Calculated properties

crystal	space group	system	lab value	theory	remark	result
LuSc(BO3)2	R-3, #148	-	-	Boltzmann equation in r²SCAN	-	ratio of coherence conductivity κ_c to total lattice thermal conductivity κ_L at 300 K (BTE with the r2SCAN functional) 3 %; r2SCAN BTE lattice thermal conductivity at 300 K, averaged over x, y and z 9.39 W m⁻¹ K⁻¹; κ_L anisotropy (max/min) at 300 K from the r²SCAN phonon BTE 1.20; smallest principal value of the lattice thermal conductivity tensor at 300 K from the Boltzmann transport equation with r²SCAN 8.29 W m⁻¹ K⁻¹; ⟨Γ/ω⟩ (phonon BTE, r2SCAN, 300 K) 1.5 %; r2SCAN lattice thermal conductivity at 300 K for a grain size of 20 nm 3.5 W m⁻¹ K⁻¹
ZnInPO4	Pna21, #33	-	-	r²SCAN+rVV10	-	largest e_33 over all crystal orientations 0.53 C/m2; maximum effective transverse piezoelectric coefficient e31,f 1.06 C/m2; hydrostatic piezoelectric strain constant 0.5 pC/N; lowest principal piezoelectric d coefficient (E ∥ polar axis) -3.7 pC/N
barium titanium sulfide (BaTi4S8)	R-3m, #166	-	-	r2SCAN	the magnetic order is undecided	maximum local magnetic moment 0.24 μ_B; spontaneous magnetization 0.02 T; unsigned degree of spin polarisation at E_F 3 %; energy by which FM order is favored over the best competing order 0.0 meV per magnetic atom
Cu2ZnI2Cl4	P2, #3	-	-	an independent-particle absorption spectrum (r²SCAN+rVV10, shifted to HSE06's gap)	-	Δn(589 nm) 1.671; theoretical absorption onset relative to the band gap 0.01 eV
lithium strontium phosphide (Li4SrP2)	R-3m, #166	temperature: 600, bands: hse06, doping: 20	-	r²SCAN's bands fitted to HSE06's (with spin-orbit coupling)	-	HSE06+SOC band gap of the bands used (negative for band overlap) 1.63 eV
trigonal rubidium hexafluorogermanate	-	-	-	HSE06	-	theoretical energy band gap 8.69 eV
calcium aluminum nitride (Ca3AlN3)	P21/c, #14	-	-	r2SCAN	-	ε_inf 5.28; lowest optical phonon frequency ω_opt(Γ) 85 1/cm; max. Gamma-point phonon frequency (incl. LO/TO splitting) 742 1/cm; mean polar phonon frequency 189 1/cm
ordered Ba0.5Ca0.5Nb2O4	P-1, #2	-	-	r2SCAN	-	volumetric mass density 5.98 g/cm³; formation energy with respect to competing phases 31 meV/atom; atomization energy per atom 6.63 eV/atom
PbBiO2I	Cmcm	-	-	HSE06	-	E_f -1.07 eV/atom
Cu3TaTe2Se2	Cmm2, #35	-	-	r2SCAN	-	E_f -0.46 eV/atom
FeSi (iron monosilicide)	Pm-3m, #221	-	FeSi (P213): formation enthalpy -80.6 kJ/mol (298 K)	the RPA on formation and cohesion (on PBE's orbitals)	-	random-phase-approximation (RPA) formation energy -0.28 eV/atom; RPA cohesive energy 4.53 eV/atom
bismuth arsenide (Bi2As)	P-3m1, #164	-	-	vdW-DF3-opt2	-	volume per atom 30.4 Å3/atom
titanium copper antimonide (TiCuSb)	F-43m, #216	-	-	r²SCAN+rVV10	-	volumetric mass density 6.95 g/cm³; formation energy with respect to competing phases 256 meV/atom; atomization energy per atom 4.08 eV/atom; density of states at the Fermi level 0.82 per eV per atom
LaTh2Ni2	Cmmm	no spin	-	r2SCAN	-	E_f -0.26 eV/atom
lithium aluminum carbide (LiAlC)	F-43m, #216	-	-	r2SCAN	-	E_f -0.20 eV/atom
cesium palladium lead hydride (Cs4PdPb2H8)	P-3m1, #164	-	-	r2SCAN	-	magnetic moment per atom 0.00 Bohr magnetons per atom
BaPbBr2F2	P4mm, #99	-	-	r²SCAN+rVV10	-	volume per atom 23.3 Å3/atom
calcium platinum zinc hydride (CaPt2ZnH)	P4/mmm, #123	-	-	r2SCAN	-	volumetric mass density 11.43 g/cm³; atomization energy per atom 4.13 eV/atom; density of states at the Fermi level 0.239 per eV per atom
LiReIr4Zn2 intermetallic	P-6m2, #187	temperature: 300	-	PET-OMAD, anharmonic (SCPH), static frequency at 300 K, on a structure that the potential relaxed and DFT didn't	-	lowest static optical phonon frequency at Γ (SCPH, ML potential, 300 K) 33 1/cm
BiBrF2	Pmmn	-	-	r²SCAN+rVV10	-	volumetric mass density 6.61 g/cm³; atomization energy per atom 3.44 eV/atom
K4Ti3S14	C2/c	-	-	r²SCAN+rVV10	-	magnetic moment per atom 0.00 Bohr magnetons per atom
high-temperature lanthanum borate	-	-	volume 12.86 Å³/atom (diffraction)	r2SCAN	-	volume per atom 12.9 Å3/atom
CaZnGa intermetallic	Imm2, #44	-	-	r2SCAN	-	magnetic moment per atom 0.00 Bohr magnetons per atom
NaLiCdO2	P3m1	-	-	evGW0	-	theoretical energy band gap 3.12 eV